First-principles data

formula	symmetry	method	result	measured
RhCo4	I4/mmm	DFT (PBEsol)	C13 202.8 GPa; C33 302.6 GPa; C44 167.8 GPa; maximum site-projected spin moment 1.706 μB; isotropic Poisson ratio (VRH) 0.295; longitudinal wave velocity of the polycrystalline aggregate 6.224 km s⁻¹	-
AlB2P2As	I-4m2	DFT (PBEsol)	C13 74.10 GPa; C33 248.2 GPa; C44 98.75 GPa; isotropic Poisson ratio (VRH) 0.212; HV (empirical estimate) 13.30 GPa; longitudinal wave velocity of the polycrystalline aggregate 8.380 km s⁻¹	-
Au1 I2 Rb3	I4/mmm, tetragonal	DFT (PBEsol)	C13 2.71 GPa; C33 27.09 GPa; C44 2.65 GPa; isotropic Poisson ratio (VRH) 0.296; longitudinal wave velocity of the polycrystalline aggregate 2.051 km s⁻¹; speed of sound (shear waves, polycrystal) 1.105 km s⁻¹	-
C1 Cr1 Mo1	P3m1, trigonal	DFT (PBEsol)	C13 183.8 GPa; C33 476.9 GPa; C44 128.3 GPa; isotropic Poisson ratio (VRH) 0.269; longitudinal wave velocity of the polycrystalline aggregate 7.699 km s⁻¹; speed of sound (shear waves, polycrystal) 4.326 km s⁻¹	-
Ba1 In1 Pt2	R-3m, rhombohedral	DFT (PBEsol)	C13 23.00 GPa; C33 86.90 GPa; C44 15.67 GPa; isotropic Poisson ratio (VRH) 0.309; longitudinal wave velocity of the polycrystalline aggregate 3.058 km s⁻¹; speed of sound (shear waves, polycrystal) 1.609 km s⁻¹	-
Ca3 Ga3 Ge2 Mn1	P-62m, hexagonal	DFT (PBEsol)	C13 39.55 GPa; C33 119.5 GPa; C44 58.83 GPa; maximum site-projected spin moment 3.258 μB; isotropic Poisson ratio (VRH) 0.203; longitudinal wave velocity of the polycrystalline aggregate 4.992 km s⁻¹	-
Fe1 Ge1 Sc1	I4/mmm, tetragonal	DFT (PBEsol)	C13 75.36 GPa; C33 190.9 GPa; C44 44.40 GPa; maximum site-projected spin moment 0.355 μB; isotropic Poisson ratio (VRH) 0.258; longitudinal wave velocity of the polycrystalline aggregate 5.712 km s⁻¹	Fe1 Ge1 Sc1 (P-62m): ordered moment = 0.53 μB (for Fe, at 4 K, by neutron diffraction, on a single crystal)
S2 Te5 Zn7	R3m, rhombohedral	DFT (PBEsol)	C13 32.71 GPa; C33 104.7 GPa; C44 22.28 GPa; isotropic Poisson ratio (VRH) 0.300	-
Co4 Ni4 Pt5	I4/m, tetragonal	DFT (PBEsol)	C13 202.8 GPa; C33 326.3 GPa; C44 143.1 GPa; maximum site-projected spin moment 1.867 μB; isotropic Poisson ratio (VRH) 0.316; longitudinal wave velocity of the polycrystalline aggregate 5.077 km s⁻¹	-
Au1 Ga1 Se2	P4_2/m, tetragonal	DFT (PBEsol)	C13 5.99 GPa; C33 50.75 GPa; C44 3.66 GPa; isotropic Poisson ratio (VRH) 0.251; longitudinal wave velocity of the polycrystalline aggregate 1.661 km s⁻¹; speed of sound (shear waves, polycrystal) 0.958 km s⁻¹	-
Cr1 O4 Sr1	I4_1/a, tetragonal	DFT (PBEsol)	C13 53.64 GPa; C33 112.6 GPa; C44 35.55 GPa; isotropic Poisson ratio (VRH) 0.319; longitudinal wave velocity of the polycrystalline aggregate 5.324 km s⁻¹; speed of sound (shear waves, polycrystal) 2.746 km s⁻¹	-
Ni1 Rh1 V1 Zn1	P4mm, tetragonal	DFT (PBEsol)	C13 180.7 GPa; C33 237.0 GPa; C44 122.9 GPa; isotropic Poisson ratio (VRH) 0.331; longitudinal wave velocity of the polycrystalline aggregate 5.748 km s⁻¹; speed of sound (shear waves, polycrystal) 2.892 km s⁻¹	-